First-principles data

With r2SCAN, we obtain for Ti2NbMo2 (space group R-3m, no. 166) a bulk modulus B of 177 GPa.

With r²SCAN+rVV10 shifted to the HSE06 gap, we obtain for C5H5Br2N (space group Pca2_1, no. 29) a static refractive index n(0) of 1.85, an ion-clamped dielectric constant of 3.41, a refractive index at 589 nm of 1.91, a long-wavelength birefringence of 0.292, a birefringence Δn at 589 nm of 0.343 and an Abbe value of 19.

With r2SCAN, we obtain for HfMoMn4 (space group F-43m) a cell volume per atom of 15 A^3/atom.

Calculations on SrAs2P (space group C2/m, no. 12) with r2SCAN yield a real permittivity ε′ at 633 nm of 15 and an ε_2 at 633 nm of 6.1.

With r2SCAN, we obtain for CaLaNi2Sb2 (space group P6_3/mmc, no. 194) an interband ε_2 at 3 eV of 7.5 and an interband ε_2 at 5 eV of 8.9.

Calculations on Rb6AuBr2Cl3 (space group C2/m, no. 12) with r²SCAN+rVV10 yield an energy above the convex hull of 27 meV per atom, an atomization energy per atom of 3.13 eV atom⁻¹, a ρ of 3.60 g cm⁻³ and an E_form (SOC) of -1.807 eV atom⁻¹.

With r²SCAN+rVV10, we obtain for K3CrS4 (space group Fmm2) a mean net atomic charge of K from Bader analysis of 0.81 e, a mean net atomic charge of Cr from Bader analysis of 1.39 e and a mean net atomic charge of S from Bader analysis of -0.96 e.

With r2SCAN, we obtain for SrGa5 (space group I4/mmm, no. 139) an interband ε_2 at 3 eV of 23 and an interband ε_2 at 5 eV of 5.3.

Calculations on Mg4IrPtSn2 (space group P-6m2, no. 187) with r2SCAN yield an interband ε_2 at 0.5 eV of 29, an interband ε_2 at 0.75 eV of 21, an interband ε_2 at 1 eV of 18, an interband ε_2 at 1.25 eV of 12, an interband ε_2 at 1.5 eV of 13 and an interband ε_2 at 2 eV of 17.

With r2SCAN, we obtain for FePdAs (space group P2_1/m, no. 11) a N_3d(E_F) of Fe in states/(eV·Fe atom) of 0.56, a N_4d(E_F) of Pd in states/(eV·Pd atom) of 0.34, a N_4s(E_F) of As in states/(eV·As atom) of 0.046 and a N_4p(E_F) of As in states/(eV·As atom) of 0.31.

With r2SCAN, we obtain for Hf3Ti2In (space group Cmmm, no. 65) a magnitude of m_s(Ti) with SOC of 1.26 μB.

With r2SCAN, we obtain for V2PtC (space group P6_3/mmc, no. 194) a ρ × λ (worst axis) of 20.3 ×10⁻¹⁶ Ω m².

Calculations on Ba2Au3Ga4Al (space group P-4m2, no. 115) with r2SCAN yield a N_5d(E_F) of Ba in states/(eV·Ba atom) of 0.58, a N_5d(E_F) of Au in states/(eV·Au atom) of 0.10, a N_4s(E_F) of Ga in states/(eV·Ga atom) of 0.047, a N_4p(E_F) of Ga in states/(eV·Ga atom) of 0.58 and a N_3p(E_F) of Al in states/(eV·Al atom) of 0.24.

Calculations on Ti4RhZn (space group P4/mmm) with r2SCAN yield a real permittivity ε′ at 633 nm of -0.45 and an ε_2 at 633 nm of 32.

Calculations on TiW3N4 (space group Pm-3m) with r2SCAN yield a real permittivity ε′ at 633 nm of -34 and an ε_2 at 633 nm of 8.8.

Calculations on Mg4Pd4Pt5 (space group I4/m, no. 87) with r2SCAN yield a number of electrons in occupied 4d states per Pd atom of 9.5, an occupied Pd 4d band centre relative to E_F of -2.70 eV, a number of electrons in occupied 5d states per Pt atom of 9.2 and an occupied Pt 5d band centre relative to E_F of -3.00 eV.

Calculations on Ca3Ir2Ge3 (space group Cmcm, no. 63) with r2SCAN yield a L* value of 73, a CIELAB a* (+ red, − green) of 0.00, a CIELAB b* (+ yellow, − blue) of 2 and a CIE 1976 a,b chroma of 2.

Calculations on Fr3Rb(TeO3)2 (space group P-3m1, no. 164) with r²SCAN+rVV10 yield a VB1–VB2 splitting of 0.00 eV.

With r²SCAN+rVV10, we obtain for KEu2Cl6 (space group P-31m, no. 162) a total magnetic moment per atom of 1.4 μ_B/atom.

With HSE06, we obtain for SiO2 (space group C2/m, no. 12) a computed E_g^dir of 7.59 eV and a computed band-gap energy (incl. SOC) of 7.53 eV. As measured, SiO2 (P42/mnm) has an optical gap of 8.75 eV (single crystal, 290 K, optical absorption threshold). As measured, SiO2 (amorphous, fused silica) has a band gap of 9.0 eV (298 K).

Calculations on NiS2 (space group P21/c) with r²SCAN+rVV10 yield an interband ε_2 at 0.5 eV of 0.05, an interband ε_2 at 0.75 eV of 0.82, an interband ε_2 at 1 eV of 5.5, an interband ε_2 at 1.25 eV of 12, an interband ε_2 at 1.5 eV of 18 and an interband ε_2 at 2 eV of 11.

Calculations on La11In6Ge4 (space group I4/mmm) with r2SCAN yield a fractional change in magnetic moment per fractional change in volume of -7.23 and an incompressibility K of 52.3 GPa.

Calculations on SrCu2Si (space group R-3m) with HSE06 yield a computed bandgap energy of 0.0 eV.

Calculations on BaPd3Au2 (space group P6/mmm) with r2SCAN yield a volume-specific absorption cross-section σ_abs/V of a small sphere in H₂O (400–700 nm) of 16 μm²/μm³ and a volume-specific absorption cross-section σ_abs/V of a small sphere in H₂O (700–1350 nm) of 4.5 μm²/μm³.